DFT results

Sc2Ni2Sn (space group No. 127)
functional: GGA-PBEsol
mean atomic volume: 16 Å^3/atom
expt.: volume = 17.00 Å³/atom (diffraction)

defect chalcopyrite HgIn2Te4 (space group I-4)
functional: r2SCAN+rVV10
mean atomic volume: 35 Å^3/atom
expt.: volume = 33.81 Å³/atom (diffraction)

BaCaZr2O6 (space group No. 44)
functional: r²SCAN
mean atomic volume: 14 Å^3/atom

rock salt magnesium sulfide
functional: r2SCAN+rVV10
mean atomic volume: 17 Å^3/atom
expt.: volume = 17.61 Å³/atom (diffraction)

Mn12Ge5 (space group No. 12)
functional: r²SCAN
mean atomic volume: 15 Å^3/atom

Ca2ZrO4 (space group No. 91)
functional: HSE
mean atomic volume: 15 Å^3/atom

alpha-tellurium dioxide
functional: r2SCAN+rVV10
mean atomic volume: 15 Å^3/atom
expt.: volume = 14.70 Å³/atom (diffraction)

Dy2SnSe (space group I41/amd)
functional: r²SCAN
mean atomic volume: 27 Å^3/atom

CaNi(SO4)2 (space group No. 12)
functional: r2SCAN+U
mean atomic volume: 12 Å^3/atom

two-layer pseudowollastonite (calcium metasilicate)
functional: r²SCAN
mean atomic volume: 13 Å^3/atom
expt.: volume = 13.27 Å³/atom (diffraction)

Ca2CrNbO6 (space group No. 14)
functional: r²SCAN
mean atomic volume: 11 Å^3/atom

NbV3O8 (space group No. 10)
functional: r2SCAN+U
mean atomic volume: 11 Å^3/atom

Ag2InGaSe4 (space group No. 82)
functional: r2SCAN+rVV10
mean atomic volume: 26 Å^3/atom

niobium oxide dichloride (space group No. 71), spin polarisation off
functional: r²SCAN
mean atomic volume: 23 Å^3/atom

KSr4(BO3)3 (space group No. 40)
functional: r²SCAN
mean atomic volume: 13 Å^3/atom
expt.: volume = 13.34 Å³/atom (296 K, diffraction)

Ti3AlN (space group No. 221)
functional: r²SCAN
mean atomic volume: 14 Å^3/atom